Computed values

[a learned potential, on a structure that the potential relaxed and DFT didn't] NaScGe2O6 [R3]: V_MLIP (MLIP-relaxed geometry, not DFT-relaxed) = 10.36 A^3/atom, energy of formation ΔEf from a machine-learned interatomic potential at the geometry optimized with that potential rather than DFT = -2.486 eV per atom, MLIP energy above competing phases (MLIP-relaxed structure, no DFT relaxation) = 95 meV/atom [experiment: NaScGe2O6 (C2/c): volume = 12.38 Å³/atom (293 K, diffraction)]